[PBE+U] GdPtIn4 (Pmma, no. 51): atomic volume = 24 Å³ per atom
[revTPSS] Ta2Nb2CN3 (P4/mmm, no. 123), under an applied pressure of 8 GPa: near-Fermi-level density of states (DOS, window half-width ≈ 0.2 eV) = 0.453 states/eV per atom
[DFT (LDA)] In4AlP5 (R3m, no. 160), (0001) in-plane biaxial strain of -3%: calculated band gap = 0.8 eV; vs measured: Al0.2In0.8P (P63mc): band gap 1.8 eV (nanostructure, 300 K, broad cathodoluminescence peak assigned to the shell)
[DFT-PBE] MgCr2O4 (Cmc2_1, no. 36), +0.5% strain applied along the [001] axis: maximum site-projected spin moment = 2.295 μB, energy relative to the unstrained structure = 0.186 meV per atom, σ_uniaxial (tensile > 0) = 1.405 GPa; vs measured: unstrained MgCr2O4 (I41/amd): ordered moment 1.63 μB (for Cr, neutron powder diffraction)
[DFT-PBE] hexagonal GeO2, (0001) in-plane biaxial strain of +1.2%: atomic volume = 15 Å³ per atom; vs measured: unstrained GeO2 (P3121): volume 13.54 Å³/atom (298 K, diffraction)
[DFT-r2SCAN] ScAlN2 (R-3m), R-3m order with 12% unlike pairs: E_rel (reference: R-3m ordering, 25% unlike pairs) = 3.505 meV per atom
[DFT-r2SCAN] Cs3Bi (Fm-3m, no. 225), under an applied pressure of 2 GPa: atomic volume = 45 Å³ per atom
[DFT-PBE] YSc3Ga3N7 (I4mm, no. 107): density = 5.506 g cm⁻³, ⟨dNN⟩ = 2.101 Å, lattice parameter a = 3.239 Å, unit-cell parameter c = 30.52 Å, average Ga-site bond length (6 nearest neighbors) = 2.203 Å
[MACE-MPA-0 (machine-learned potential)] PbHg4Se5 (Imm2) (remark: without LO-TO splitting): ω_max(Γ) = 151 cm⁻¹
[PBE0] Sr2InNbO6 (Fm-3m, no. 225): calculated band gap = 6.1 eV
[DFT-PBEsol] GaInAsN (Pmm2, no. 25): atomic volume = 19 Å³ per atom
[DFT-r2SCAN] Ir2Au2Ga3Al3 (Pm, no. 6) (remark: doubtful: it includes the strain energy of another functional's geometry): formation energy = -0.5 eV atom⁻¹